Computed values

At the EAM (force field) level, hcp gold shows an isotropic shear modulus μ (Hill approximation) of 29.58 GPa, a VRH-averaged elastic modulus E of 83.85 GPa, an E − E_fcc of 9.53 meV/atom, a Poisson's ratio from the Hill-averaged bulk and shear moduli of 0.417, a polycrystalline longitudinal sound velocity of 3.274 km/s and a shear sound speed (polycrystalline) of 1.233 km/s. Measurements on Au (Fm-3m) find a shear modulus of 27 GPa (approximate value), a Young's modulus of 78 GPa (293 K) and a longitudinal speed of sound of 3240 m/s (293 K, hard drawn). Measurements on Au (fcc, Fm-3m) find a Poisson's ratio of 0.42 (as drawn). Measurements on Au (phase not stated) find a transverse speed of sound of 1.2 km/s (hard drawn, isotropic). At the rSCAN level, rock-salt ZrN (Fm-3m) (+2.4% biaxial strain in the (001) plane) shows an atomic volume of 12.4 Å³ per atom. Experimentally, unstrained ZrN (Fm-3m) has a volume of 11.99 Å³/atom (diffraction). According to RPBE, RuNiAl2 (#123) (under uniaxial strain of +0.8% in the [001] direction) (remark: without LO-TO splitting) has a highest-frequency Γ mode without LO–TO splitting of 358 cm^-1. According to PET-OMat-S (machine-learned potential), ordered In0.5Ga0.5P0.5As0.5 (#156) (under uniaxial strain of -2% in the [0001] direction) has a lowest Γ-point phonon frequency excluding acoustic modes (imaginary reported as negative) of 48.17 cm^-1. According to SevenNet-0 (machine-learned potential), MoCuCo2 (P4/mmm) (remark: doubtful: it relaxed to a cell whose proportions differ from the given one's by over 8%) has a formation energy of 0.09 eV per atom. According to PBE+D3(BJ), HfCl4 (P2/c) (-2% uniaxial strain along [001]) has a strain energy E_s of 1.331 meV/atom and a uniaxial stress (tension positive) of -0.705 GPa. At the DFT (PBEsol) level, ZrNbN2 (#123) shows a D(E) averaged from about 0.2 eV below to about 0.2 eV above E_F of 0.435 states/eV per atom, an isotropic shear modulus μ (Hill approximation) of 159.5 GPa, a VRH-averaged elastic modulus E of 406.2 GPa, an elastic stiffness constant C11 of 499.4 GPa, an elastic stiffness constant C12 of 277.4 GPa and an elastic stiffness constant C13 of 120.6 GPa. According to DFT (PBE), CdInAlO4 (#74) ((001) plane strained biaxially by +1.2%) has a CBM effective mass of 0.21 m0. According to DFT (PBE), YGaN2 (#115) has an a of 3.500 Å, a lattice constant c of 4.882 Å, a theoretical density of 5.182 g/cc, an average nearest-neighbour interatomic distance of 2.091 Å, a shortest Ga–X distance (X in the first shell) of 2.044 Å and a longest Ga bond length in the first coordination shell of 2.044 Å. According to DFT (PBEsol), AgIn5Se8 (F-43m) has an atomic volume of 26.0 Å³ per atom. In experiments on AgIn5Se8 (P-42m), the volume is 27.86 Å³/atom (diffraction). At the RPBE level, Re2CoSi (#216) (fixed Mn2CoSi cell) shows a D(E) averaged from about 0.2 eV below to about 0.2 eV above E_F of 0.709 states/eV per atom, an avg. Fermi velocity v_F of 2.960 10⁵ m/s, a DOS spin polarization near E_F of -16.91 % and a largest local magnetic moment (spin contribution) of 1.182 Bohr magnetons. According to DFT (r2SCAN), Al2NP (#115) (remark: without LO-TO splitting) has a highest-frequency Γ mode without LO–TO splitting of 621 cm^-1. According to PBEsol0, Ga2AlN3 (#119) has a calculated smallest valence-to-conduction band gap at the same k-point of 4.211 eV. As measured, Ga2AlN3 (alloy, P63mc) has a band gap of 4.09 eV (film, photoluminescence peak). At the DFT (LDA) level, CaPbCl4 (#129) shows a calculated smallest valence-to-conduction band gap at the same k-point of 3.194 eV. According to DFT (PBEsol), Sr2RuSnO6 (#87) (at p = 5 GPa) has an atomic volume of 12.3 Å³ per atom. According to PET-OMat-S (machine-learned potential), Si3NbSe8 (Pm-3m) (at 4.5 GPa) has an atomic volume of 20.6 Å³ per atom.